Mn5FeSn2 (Amm2), +2% uniaxial strain along [010]
functional: GGA-PBE
net magnetic moment μ: 1.29 μ_B/atom

CsTiTeSe (Pmm2)
functional: optB88-vdW
net magnetic moment μ: 0.25 μ_B/atom

FePt2Pd (P4/mmm), fixed FePt2Ni cell
functional: r²SCAN
net magnetic moment μ: 1.17 μ_B/atom

CrFeHfSn2 (P21/c)
functional: GGA-PBE
net magnetic moment μ: 0.00 μ_B/atom

Ni3Pd (P6_3/mmc)
functional: GGA-PBE
net magnetic moment μ: 0.59 μ_B/atom
experiment: Ni0.75Pd0.25 (alloy, Fm-3m): saturation moment per atom = 0.59 μB

Y6Cr2PtAu9 (R-3)
functional: GGA-PBE
net magnetic moment μ: 0.43 μ_B/atom

Ta2Cr3NbC6 (Pmmm)
functional: LAK
net magnetic moment μ: 0.62 μ_B/atom

HfNi12Ga3 (P4/mmm), (001)-plane biaxial strain: +2%
functional: GGA-PBE
net magnetic moment μ: 0.00 μ_B/atom